Computed values

compound	symmetry	case	lab value	method	remark	result
AgP3O8	C2/m	-	-	HSE06	-	calculated minimum direct energy gap 5.182 eV; median of the energy distribution of optical transitions 14.68 eV
KAg3CdC6N6	P312	+1% isotropic strain within the (0001) plane	-	HSE06	-	calculated minimum direct energy gap 3.545 eV
RbAuC2	P42/mmc	-	-	r2SCAN	-	calculated minimum direct energy gap 2.224 eV
ordered Ga0.8Al0.2Sb	Cm	+1.6% isotropic strain within the (11-20) plane	Ga0.8Al0.2Sb (alloy, F-43m): band gap = 0.94 eV (300 K, cast ingot, p-type 8.6e17 to 2.8e18 cm-3, optical)	LAK	-	calculated minimum direct energy gap 0.486 eV
Cd2Mg3S3Se2	Imm2	-1.6% biaxial strain in the (010) plane	-	mBJ	-	calculated minimum direct energy gap 3.050 eV
C2H4O2SSe	Pc	-	-	HSE06+D3	-	calculated minimum direct energy gap 4.653 eV; hole effective mass (harmonic mean over directions) 1.688 m_0
Cd5Mg2Te7	R3m	-	-	HSE06	-	calculated minimum direct energy gap 1.861 eV
C18H10Cl2	P-1	at p = 2 GPa	-	rVV10	doubtful: the cell isn't fully relaxed	calculated minimum direct energy gap 1.002 eV
C14H12N2S4	P-1	at p = 2 GPa	-	DD-r2SCANH	-	calculated minimum direct energy gap 2.126 eV
hexagonal ZnTe	P63mc	-1.5% isotropic strain within the (11-20) plane	ZnTe (P63mc): band gap = 2.3 eV (nanostructure, micro-photoluminescence of single nanowires at room temperature)	HSEsol	-	calculated minimum direct energy gap 2.137 eV
CaSc2HfO6	P4/mmm	-	-	revTPSS	-	calculated minimum direct energy gap 1.732 eV
ordered Cd0.75Mg0.125Zn0.125S0.75Se0.25	Fmm2	+3.6% isotropic strain within the (010) plane	-	M06-SX	-	calculated minimum direct energy gap 1.812 eV
Al2Si2S5O	Cm	-	-	DD-r2SCANH	-	calculated minimum direct energy gap 3.706 eV
Li6UO6	R-3m	+2% uniaxial strain along [1-100]	-	BEEF-vdW	-	calculated minimum direct energy gap 2.031 eV
ScB2N3	Amm2	-	-	r2SCAN	-	calculated minimum direct energy gap 1.093 eV
Cs2CuAuC4	P4/mmm	-	-	DSH	-	calculated minimum direct energy gap 4.152 eV
rorisite (CaFCl)	P4/nmm	-	-	TPSS	-	calculated minimum direct energy gap 5.981 eV
Rb3KCu2Sb2	Pm	-	-	DD-RSH-CAM	-	calculated minimum direct energy gap 2.088 eV
GaVO4	C2/m	at the lattice parameters of GaNbO4	-	SCAN	-	calculated minimum direct energy gap 2.426 eV
PbSO3	P21/m	-	-	HSE06@PBE	-	calculated minimum direct energy gap 4.362 eV
MgMoO4	I41/a	-	MgMoO4 (C2/m): optical gap = 4.97 eV (the energy at which the edge's Urbach tails converge, from 100 to 500 K, by optical absorption, on a single crystal)	DD-r2SCANH	-	calculated minimum direct energy gap 4.558 eV
Pb4GeS5	I4	-2.4% biaxial strain in the (001) plane	-	HSE06	-	calculated minimum direct energy gap 1.001 eV; median of the energy distribution of optical transitions 3.413 eV
ordered In0.5Ga0.25Al0.25S	I-4	-	-	B1WC	-	calculated minimum direct energy gap 2.637 eV
Na2UO4	Pbam	+1.5% shear strain between [010] and [100]	-	HSE06	-	calculated minimum direct energy gap 3.892 eV; hole effective mass (harmonic mean over directions) 3.199 m_0